First-principles data

crystal  symmetry  case  theory  result  measured
Hf8Cr  I4/mmm  -  vdW-DF-C09  density of states within about 0.2 eV of the Fermi level 1.515 states/eV per atom  -
Eu2O2Se  P-3m1  +4.5% uniaxial strain along [11-20]  DFT-PBEsol  volume 18.3 Å³ per atom  -
V12Cu3Ni  I4/mmm  -  r2SCAN+rVV10  density of states within about 0.4 eV of the Fermi level 1.021 states/eV per atom  -
TaP  I41md  -3% biaxial strain in the (100) plane  HISS  calculated band gap 0.00 eV  unstrained TaP (I41md): band gap 0 eV (metallic, no gap)